DFT results

Within DFT-PBEsol, a neutral Mo interstitial in wulfenite (PbMoO4) (I41/a) (24-atom cell, from the pure elements) is found to have a defect formation energy of 1.95 eV. Within AM05, Al₈CoCuPtRh (Cmmm, No. 65) is found to have a DOS within ~0.4 eV of EF of 0.421 states/eV per atom. Within DFT-r2SCAN, the V_S× defect in a sheet of Hf₃S₂Se₂Te₂ (27-atom simulation cell) is found to have a DOS within ~0.4 eV of EF of 0.303 states/eV per atom. chalcopyrite zinc silicon arsenide (I4̄2d, No. 122) was studied in DFT-PBEsol, where its lattice parameter a equals 5.595 Å and its lattice constant c equals 10.93 Å. Experimentally, ZnSiAs2 (I-42d) has a = 5.606, c = 10.886 Å (experimental value quoted from earlier work). Within PET-MAD-S 1.6 (machine-learned potential), the (010) surface of Zr4CN (Cmmm) (7.7 Å film) is found to have a surface formation energy of 2.16 J/m^2. Within DFT-PBE, AsIn₃P₂(110) surface (P4mm, No. 99) (11.3 Å slab) is found to have a work function Φ of 4.24 eV. AlB₄Mg(100) surface (Immm, No. 71) (9.1 Å slab) was studied in r2SCAN+D3(BJ), where its work function Φ equals 4.68 eV. The V_Au× defect (site 3 of 3) in Au₅CoSn₆ (P3̄m1, No. 164) (36-atom simulation cell) was studied in DFT-r2SCAN, where its DOS within ~0.4 eV of EF equals 0.429 states/eV per atom.